Compound & Symmetry & System & Theory & Remark & Result & measured \\
\hline
KNaPuCl6 & Cm & - & hybrid DFT (HSE06) & - & highest spin moment of any atom 4.245 μ_B & - \\
LiTiIrSn & No. 216 & - & BLYP & - & effective mass of electrons 0.90 m₀ & - \\
UCoGa5 & P4/mmm & +1% uniaxial strain along [001] & DFT-PBEsol & - & softest optical mode frequency at q = 0 (negative if unstable) 105.1 cm-1 & - \\
SrAcFeO4 & No. 107 & spins up-up-down & DFT-PBEsol & - & D(E) averaged from about 0.4 eV below to about 0.4 eV above EF 0.381 states/eV per atom; degree of spin polarisation around EF -12.65 %; highest spin moment of any atom 3.569 μ_B; ΔE vs. the FM-start solution 84.44 meV per Fe atom & - \\
Mg4Zn4S7Se & No. 156 & -3% biaxial strain in the (10-10) plane & DFT-PBEsol & - & strain energy per atom 13.05 meV per atom; average in-plane stress (σxx + σyy)/2 (tensile > 0) -3.205 GPa & - \\
C6H8N2O4 & P21/c & - & r2SCAN+D4 & - & volume per atom 9.7 A^3/atom & volume 10.07 Å³/atom (296 K, diffraction) \\
scheelite-type gadolinium orthoarsenate & - & on the lattice of GdTaO4 & DFT-PBEsol & doubtful & hole eff. mass (directional harmonic avg.) 2.060 m₀ & - \\
Ca3In2Ge4 & No. 12 & - & DFT-PBEsol & - & heat of formation -0.46 eV atom⁻¹ & - \\
Sr2UNiO6 & No. 225 & - & DFT-PBEsol & - & volume per atom 13.3 A^3/atom & - \\
C19Cr2Fe3O19Sb2 & No. 2 & -3% uniaxial strain along [010] & rev-vdW-DF2 & - & computed band gap 1.62 eV & - \\
Ca2CuGe2 & No. 12 & +1% uniaxial strain along [100], other dimensions held & DFT (r2SCAN) & - & ⟨dNN⟩ 2.735 angstrom; shortest Ge–neighbor distance in the first coordination shell 2.506 angstrom; longest Ge bond length in the first coordination shell 3.266 angstrom & - \\
BaO6Br2 & No. 15 & - & SevenNet-0 (machine-learned potential) & doubtful: it relaxed to a cell whose proportions differ from the given one's by over 8% & heat of formation -0.79 eV atom⁻¹ & formation enthalpy -752.7 kJ/mol (compiled standard thermochemical table) \\
Ge6SSeTe4 & P-3m1 & - & vdW-DF2 & - & heat of formation -0.15 eV atom⁻¹ & - \\
AgInSeTe & No. 160 & - & DFT (r2SCAN) & doubtful & Fermi velocity averaged over the Fermi surface 3.275 10⁵ m/s & - \\
Mg2Y3 & No. 123 & - & optB88-vdW & - & D(E) averaged from about 0.2 eV below to about 0.2 eV above EF 1.312 states/eV per atom & - \\
CH3SnNO & No. 62 & - & r2SCAN+rVV10 & - & hole eff. mass (directional harmonic avg.) 4.140 m₀ & - \\
alpha-vanadia & - & - & r2SCAN+D3(BJ) & doubtful: it relaxed to a cell whose proportions differ from the given one's by over 8% & median ħω of optical transitions 5.453 eV & - \\
Nb6FeBi2 & P-62m & -1.5% biaxial strain in the (11-20) plane & DFT (r2SCAN) & - & volume per atom 18.7 A^3/atom & - \\
HfTi5Sn2O & No. 8 & on the lattice of Ti5CrSn2O & DFT (r2SCAN) & - & ⟨dNN⟩ 2.241 angstrom; Hf-site bond distance averaged over the first neighbor shell 2.119 angstrom & - \\
InAlO3 & No. 161 & -1% biaxial strain in the (10-10) plane & HSEsol & - & computed band gap 4.06 eV & - \\
iron palladium (FePd) & No. 221 & - & vdW-DF-cx & not the ground state & volume per atom 13.6 A^3/atom & - \\
C8H10INO & No. 2 & - & rVV10 & doubtful & hole eff. mass (directional harmonic avg.) 3.994 m₀ & - \\
CeAg3Sb2 & No. 164 & - & DFT (LDA) & doubtful: it includes the strain energy of another functional's geometry & heat of formation -0.31 eV atom⁻¹ & - \\
TiSn3O8 & No. 71 & +1% biaxial strain in the (001) plane & DFT-PBEsol & - & effective mass of electrons 0.34 m₀ & - \\
B2 TiRu & Pm-3m & +4.5% shear strain between [110] and [001] & vdW-DF3-opt2 & - & D(E) averaged from about 0.2 eV below to about 0.2 eV above EF 0.262 states/eV per atom; Fermi velocity averaged over the Fermi surface 7.169 10⁵ m/s; strain energy per atom 7.896 meV per atom; τ_shear 3.959 GPa & - \\
SnGeS2 & P4/mmm & - & DFT (r2SCAN) & - & Hill-averaged shear modulus GH 35.49 GPa; Hill-averaged Young's modulus 89.28 GPa; elastic stiffness constant C11 104.5 GPa; elastic stiffness constant C12 64.33 GPa; elastic stiffness constant C13 14.72 GPa; elastic stiffness constant C33 156.8 GPa & - \\
La2Cu2O5 & No. 55 & +1.6% biaxial strain in the (100) plane, other dimensions held & DFT (r2SCAN) & - & D(E) averaged from about 0.4 eV below to about 0.4 eV above EF 0.238 states/eV per atom; strain energy per atom 5.737 meV per atom; average in-plane stress (σxx + σyy)/2 (tensile > 0) 4.491 GPa & - \\
Sr2Pd3ZnGe4 & No. 115 & - & optB88-vdW & - & D(E) averaged from about 0.2 eV below to about 0.2 eV above EF 0.476 states/eV per atom & - \\
BZO (BaZrO3) & No. 221 & on the lattice of BaNpO3 & SevenNet-l3i5 (machine-learned potential) & - & longitudinal sound speed in the polycrystalline material 5.818 km s⁻¹; speed of sound (shear waves, polycrystal) 3.505 km s⁻¹; ΘD (elastic) 445.6 K & unstrained BaZrO3 (Pm-3m): Debye temperature 544 K (from elastic constants, ultrasonic pulse echo) \\
antifluorite potassium hexachlororhenate(IV) & No. 225 & - & DFT (LDA) & not the ground state & highest spin moment of any atom 2.083 μ_B & ordered moment 2.7 μB (for Re, neutron diffraction) \\
Ba2LaCoO6 & No. 225 & +2% biaxial strain in the (001) plane, other dimensions held & DFT (r2SCAN) & - & ⟨dNN⟩ 2.148 angstrom; shortest La–neighbor distance in the first coordination shell 2.303 angstrom; longest La bond length in the first coordination shell 2.381 angstrom & - \\
Co3Ni4 & I4/mmm & at 4 GPa & DFT (r2SCAN) & - & D(E) averaged from about 0.2 eV below to about 0.2 eV above EF 0.883 states/eV per atom; degree of spin polarisation around EF -71.81 %; highest spin moment of any atom 1.896 μ_B & - \\